With r2SCAN, we obtain for rhombohedral ordered PbSe0.5Te0.5 (R-3m, No. 166) a theoretical minimum direct band gap of 0.772 eV. As measured, PbSe0.5Te0.5 (alloy, Fm-3m) has a band gap of 0.3 eV (300 K, optical gap). Calculations on Zr3TiO8 (I-42m) (+2% biaxial strain in the (110) plane) with GW (G0W0 from PBE) yield a theoretical minimum direct band gap of 5.206 eV. Calculations on trigonal ordered Ge0.125Si0.875C (P3m1, No. 156) with r2SCAN yield an electron effective mass of 0.34 mₑ. With PET-OMat-S (machine-learned potential), we obtain for monoclinic HfZrTi2N2 (P21, No. 4) (-2.4% biaxial strain in the (010) plane) a V/N of 14 Å^3/atom.